DFT results

## BiInGe3Te5 (R3m)
r²SCAN+rVV10 results
energy of formation: -0.12 eV/atom

## hexagonal EuNi₄B (P6/mmm, hexagonal)
DFT-PBE results
net moment: 1.10 μB/atom

## trigonal Pb₂ZnF₆ (P3̄m1, trigonal)
PBE0 results
energy of formation: -2.37 eV/atom

## cubic Na₂InBi (Fm3̄m, cubic)
DFT (r2SCAN) results
volume: 27.5 Å³/atom

## cubic CeMn₂ (Fd3̄m, cubic)
DFT (r2SCAN) results
net moment: 0.00 μB/atom

## monoclinic Rb₂Cr₃S₄ (Cm, monoclinic)
DFT (r2SCAN) results
remark: the magnetic order is undecided
largest atomic moment: 3.17 μB
magnetisation: 0.00 T
lead of parallel spins over the best other order: -202.3 meV per magnetic atom

## monoclinic CoFeO₂(OH)₂ (Pm, monoclinic)
r²SCAN+rVV10 results
largest atomic moment: 3.73 μB
magnetisation: 0.00 T
lead of parallel spins over the best other order: -89 meV per magnetic atom

## rhombohedral CdPO₃ (R3̄, rhombohedral)
r²SCAN+rVV10 results
volume: 13.1 Å³/atom

## LiMg2AlO4 (Fmmm)
DFT (r2SCAN) results
calculated band gap: 6.24 eV

## triclinic MnV(BO₃)₂ (P1̄, triclinic)
r²SCAN+rVV10 results
density: 4.16 g/cm³
energy above competing phases: 9 meV/atom
cohesive energy: 6.34 eV/atom

## trigonal V₃CrAl₂C₂ (P3m1, trigonal)
DFT (r2SCAN) results
volume: 11.7 Å³/atom

## KFeTi2O6 (Imm2)
DFT (r2SCAN) results
volume: 13.2 Å³/atom

## Pd2ZnTl (I4/mcm)
DFT (r2SCAN) results
density: 12.12 g/cm³
cohesive energy: 3.21 eV/atom
states at Fermi level: 0.346 per eV per atom

## monoclinic LiCa₂AlSn₂ (P2₁/m, monoclinic), no spin
DFT-PBE results
energy of formation: -0.53 eV/atom

## Ba(OCN)2 (P21/m)
DFT-PBE results
net moment: 0.00 μB/atom

## Pb3GeO5 (P1)
hybrid DFT (HSE06) results
calculated least direct gap: 3.51 eV

## rhombohedral Lu₂HfN₃Br (R3̄m, rhombohedral)
r²SCAN+rVV10 results
net moment: 0.00 μB/atom

## cubic MgH₂ (Fd3̄m, cubic)
hybrid DFT (HSE06) results
calculated least direct gap: 5.88 eV

## NaBa7N2 (P-6m2)
r²SCAN+rVV10 results
net moment: 0.00 μB/atom

## tetragonal Li₂GeF₆ (P4₂/mnm, tetragonal)
r²SCAN+rVV10 results
density: 3.73 g/cm³
energy above competing phases: -78 meV/atom
cohesive energy: 4.41 eV/atom

## monoclinic NiFe₄O₈ (C2/m, monoclinic)
r²SCAN+U results
energy of formation: -1.36 eV/atom

## LiMo2O4 (P4122)
r²SCAN+U results
spin polarisation of a current along its best direction: 0.0 %
largest altermagnetic splitting: 0.00 eV
mean altermagnetic splitting: 0.000 eV
lead of the best altermagnetic order over the best other: -0.4 meV per magnetic atom

## NbReSi (Ima2)
DFT (r2SCAN) results
volume: 15.0 Å³/atom

## TbRu2Si2 (I4/mmm)
DFT-PBE results
volume: 16.8 Å³/atom
measured: volume 16.53 Å³/atom (diffraction)

## K2Ba2W3O12 (P1)
DFT (r2SCAN) results
density: 4.64 g/cm³
cohesive energy: 5.99 eV/atom

## NaScS2 (Fd-3m)
DD-r²SCANH results
excess of the least direct gap over the band gap by DD-r2SCANH: 0.00 eV

## monoclinic CrGeO₄ (C2/m, monoclinic)
r²SCAN+U results
shear modulus: 131 GPa
Young's modulus: 333 GPa

## orthorhombic YCoB₄ (Imma, orthorhombic)
DFT (r2SCAN) results
bulk modulus: 208 GPa

## Ra2SrTeO6 (I4/m)
DFT-PBEsol results
energy of formation: -2.36 eV/atom

## rhombohedral Fe₂SeS₃ (R3̄, rhombohedral)
DFT (r2SCAN) results
net moment: 0.00 μB/atom

## orthorhombic Mg₂SiO₄ (Cmc2₁, orthorhombic)
hybrid DFT (HSE06) results
calculated band gap: 6.75 eV
measured: Mg2SiO4 (forsterite, Pnma): band gap 8.4 eV (single crystal)

## rhombohedral Ni₂ScRuO₆ (R3, rhombohedral)
r²SCAN+U results
largest atomic moment: 1.66 μB
lead of parallel spins over the best other order: -83 meV per magnetic atom